Task: estimate the SevenNet-l3i5 (machine-learned potential) result for ordered PtGe$_{0.25}$Si$_{0.75}$ (space group Pmn2$_1$, #31) (+1.2% biaxial strain in the (010) plane).
Answer: mean atomic volume 16.0 A^3/atom

Q: What does DFT (PBEsol) give for Co$_2$Cu (space group P4/mmm, #123)?
A: The unit-cell parameter a is 3.965 Å, the lattice parameter c is 2.485 Å, the volumetric mass density is 7.711 g/cm3 and the average nearest-neighbor distance is 2.340 Å.

Q: What does DFT (PBEsol) give for ZrSiC$_2$ (space group P6$_3$mc, #186) (+1% biaxial strain in the (0001) plane)?
A: The mean atomic volume is 13.3 A^3/atom.

Task: estimate the DFT (PBEsol) result for AgPb$_2$ (space group P6/mmm, #191).
Answer: density of electronic states g(E) within roughly 0.2 eV on either side of the Fermi level 0.486 states/eV per atom and mean Fermi velocity ⟨v$_F$⟩ 8.795 10⁵ m/s

Task: estimate the DFT (PBE) result for rhombohedral NiF$_3$ (space group R-3c, #167).
Answer: mean atomic volume 11.3 A^3/atom

Task: estimate the DFT (PBEsol) result for PbSi$_4$C$_5$ (space group I-4, #82).
Answer: mean atomic volume 11.5 A^3/atom

Q: What does DFT (PBEsol) give for ordered Hf$_{0.25}$Zr$_{0.5}$Ti$_{0.25}$O$_2$ (space group C2/m, #12)?
A: The mean atomic volume is 12.0 A^3/atom.

Task: estimate the DFT (PBE) result for SnPtS$_2$Se$_2$ (space group P2/m, #10) (remark: doubtful: it includes the strain energy of another functional's geometry).
Answer: enthalpy of formation -0.35 eV/atom

When unstrained GaAs (F-43m) is measured, the highest zone-centre phonon is 269 cm⁻¹ (far-infrared ellipsometry).
Q: What does DFT (PBEsol) give for GaAs (+3% biaxial strain in the (001) plane, other dimensions held) (remark: without LO-TO splitting)?
A: The highest optical phonon frequency at Γ is 244 cm⁻¹.

Task: estimate the HSEsol result for InAsNi2O6 (space group R3).
Answer: calculated VBM–CBM gap 2.52 eV

Q: What does SevenNet-0 (machine-learned potential) give for zabuyelite (Li2CO3) (space group C2/c) (+1.6% biaxial strain in the (001) plane)?
A: The total energy per atom referenced to zero strain is 1.730 meV/atom and the average in-plane stress (σ$_{xx}$ + σ$_{yy}$)/2 (tensile > 0) is 1.677 GPa.

Q: What does PET-OMat-S (machine-learned potential) give for CaCdC$_2$O$_6$ (space group R-3, #148)?
A: The mean atomic volume is 12.4 A^3/atom.

Task: estimate the PET-MAD-S 1.6 (machine-learned potential) result for ordered In$_{0.25}$Sc$_{0.25}$Al$_{0.5}$N (space group Pm, #6).
Answer: enthalpy of formation -1.29 eV/atom

Task: estimate the DFT (PBEsol) result for YCrO3 (space group Pnma) (+3% biaxial strain in the (001) plane, other dimensions held) (remark: not the ground state).
Answer: calculated VBM–CBM gap 0.95 eV

Task: estimate the DFT (PBEsol) result for AgMnO$_2$ (space group Cmcm, #63) (+3% biaxial strain in the (001) plane) (remark: doubtful).
Answer: density of electronic states g(E) within roughly 0.2 eV on either side of the Fermi level 0.142 states/eV per atom, electron spin polarization in an energy window around E$_F$ 92.52 % and total energy per atom referenced to zero strain 12.14 meV/atom

In the lab, OsP2 (Pnnm) shows a band gap of 1.13 eV (powder, 298 K, diffuse reflectance).
Q: What does PBE0 give for marcasite-type OsP$_2$ (space group Pnnm, #58)?
A: The calculated VBM–CBM gap is 2.18 eV.

In experiments on CuS (P63/mmc) at ambient pressure, the volume is 17.04 Å³/atom (diffraction).
Q: What does DFT (PBEsol) give for CuS (space group P6$_3$mc, #186) (at 12 GPa)?
A: The mean atomic volume is 15.2 A^3/atom.

Q: What does PET-MAD-S 1.6 (machine-learned potential) give for Zr$_3$Sn$_3$N$_8$ (space group Imm2, #44)?
A: The bulk modulus is 200 GPa.

Q: What does MACE-MPA-0 (machine-learned potential) give for Nb2TaRe (space group P2/m)?
A: The enthalpy of formation is -0.17 eV/atom.

Q: What does DFT (PBE) give for BaMnZn$_2$ (space group P4/mmm, #123) (spins alternating (001) planes)?
A: The magnetic moment per atom is 0.00 Bohr magnetons per atom.

Q: What does DFT (LDA) give for SnO$_2$ (space group P3$_1$21, #152) (remark: doubtful: the cell may not be fully relaxed)?
A: The harmonic mean of the directional hole effective masses is 0.850 m_e.

Task: estimate the DFT (PBEsol) result for In$_2$GaP$_3$ (space group P3m1, #156) (on the lattice of In2GaAs3).
Answer: average nearest-neighbor distance 2.536 Å and mean distance between the phosphorus site and the 4 closest atoms 2.580 Å

Task: estimate the non-SCC DFTB+LJ (tight binding) result for a two-dimensional crystal of MoS$_2$ (+1.2% biaxial strain in its plane) (remark: without LO-TO splitting).
Answer: highest optical phonon frequency at Γ 716 cm⁻¹

Experimentally, ZnO (F-43m) has a band gap of 3.27 eV (zinc blende).
Task: estimate the HSE06@PBE result for zinc blende ZnO.
Answer: calculated VBM–CBM gap 2.40 eV